First-principles data

| Crystal | Space group | lab value | Method | Result |
|---|---|---|---|---|
| BaTiNiAs2 | I-4m2, tetragonal | - | r²SCAN | calculated minimum direct energy gap 0.15 eV |
| CaIn2Se4 | Cccm, orthorhombic | - | HSE06 | calculated minimum direct energy gap 2.64 eV; bandgap calculated with spin–orbit coupling (SOC) 2.44 eV |
| Na2Hf(BO3)2 | R-3, rhombohedral | - | HSE06 | calculated minimum direct energy gap 6.83 eV; bandgap calculated with spin–orbit coupling (SOC) 6.64 eV; calculated minimum vertical band gap in the presence of SOC 6.83 eV |
| Rb2PbThSe4 | P2/m, monoclinic | - | HSE06 | calculated minimum direct energy gap 2.50 eV; bandgap calculated with spin–orbit coupling (SOC) 2.18 eV; calculated minimum vertical band gap in the presence of SOC 2.44 eV |
| V3Si2O5(OH)4 | P31m, trigonal | - | HSE06 | calculated minimum direct energy gap 2.05 eV |
| Ba6Pd5O15 | C2 | - | HSE06 | calculated minimum direct energy gap 2.76 eV; bandgap calculated with spin–orbit coupling (SOC) 2.71 eV |
| Ca4Mn3O3(BO3)3(CO3) | P63 | - | HSE06 | calculated minimum direct energy gap 3.52 eV |
| rutile-type vanadium(II) fluoride | - | - | GW (G0W0@r2SCAN) | calculated minimum direct energy gap 4.59 eV; bandgap calculated with spin–orbit coupling (SOC) 4.57 eV; spectral weight of the quasiparticle peak at the VBM 0.75; spectral weight of the quasiparticle peak at the CBM 0.85 |
| Ca2SeS | P4/mmm | - | HSE06 | calculated minimum direct energy gap 3.18 eV; bandgap calculated with spin–orbit coupling (SOC) 3.09 eV |
| rubidium metavanadate | Pbcm, orthorhombic | band gap = 3.1 eV (powder, 295 K, diffuse reflectance) | HSE06 | calculated minimum direct energy gap 4.72 eV; bandgap calculated with spin–orbit coupling (SOC) 4.68 eV |
| K2Na2OsO6 | C2/m | - | r²SCAN | calculated minimum direct energy gap 1.61 eV; bandgap calculated with spin–orbit coupling (SOC) 1.54 eV |
| Ag3(AsF6)F6 | P-1, triclinic | - | HSE06 | calculated minimum direct energy gap 1.68 eV |
| BaSn(AsO4)2 | C2/m, monoclinic | - | HSE06 | calculated minimum direct energy gap 4.94 eV; bandgap calculated with spin–orbit coupling (SOC) 4.84 eV; calculated minimum vertical band gap in the presence of SOC 4.94 eV |
| LiTaSiO5 | P21/c, monoclinic | - | HSE06 | calculated minimum direct energy gap 5.53 eV; bandgap calculated with spin–orbit coupling (SOC) 5.50 eV; calculated minimum vertical band gap in the presence of SOC 5.50 eV |
| K2WO2F4 | C2/m, monoclinic | - | r²SCAN | calculated minimum direct energy gap 2.87 eV; bandgap calculated with spin–orbit coupling (SOC) 2.86 eV |
| Fr4NaCl5 | R-3m, rhombohedral | - | r2SCAN+rVV10 | calculated minimum direct energy gap 4.70 eV; bandgap calculated with spin–orbit coupling (SOC) 4.57 eV; calculated minimum vertical band gap in the presence of SOC 4.64 eV |
| C15H12O2 | P21, monoclinic | - | HSE06 | calculated minimum direct energy gap 4.91 eV; bandgap calculated with spin–orbit coupling (SOC) 4.89 eV |
| KLiFeCl4 | P21, monoclinic | - | HSE06 | calculated minimum direct energy gap 3.89 eV |
| La3Ti4O12 | Pnma, orthorhombic | - | HSE06 | calculated minimum direct energy gap 0.49 eV |
| NiNbO4 | C2/m | - | HSE06 | calculated minimum direct energy gap 1.85 eV |
| HgBeO2 | I-42d | - | r²SCAN | calculated minimum direct energy gap 0.76 eV; bandgap calculated with spin–orbit coupling (SOC) 0.45 eV |
| LiAgPuF6 | P-31c, trigonal | - | r2SCAN+U | calculated minimum direct energy gap 1.36 eV; bandgap calculated with spin–orbit coupling (SOC) 1.40 eV |
| Rb3K3HgBr8 | R-3m, rhombohedral | - | HSE06 | calculated minimum direct energy gap 3.43 eV; bandgap calculated with spin–orbit coupling (SOC) 3.36 eV; calculated minimum vertical band gap in the presence of SOC 3.39 eV |
| C14H12ClCoN11 | P21, monoclinic | - | HSE06 | calculated minimum direct energy gap 4.13 eV |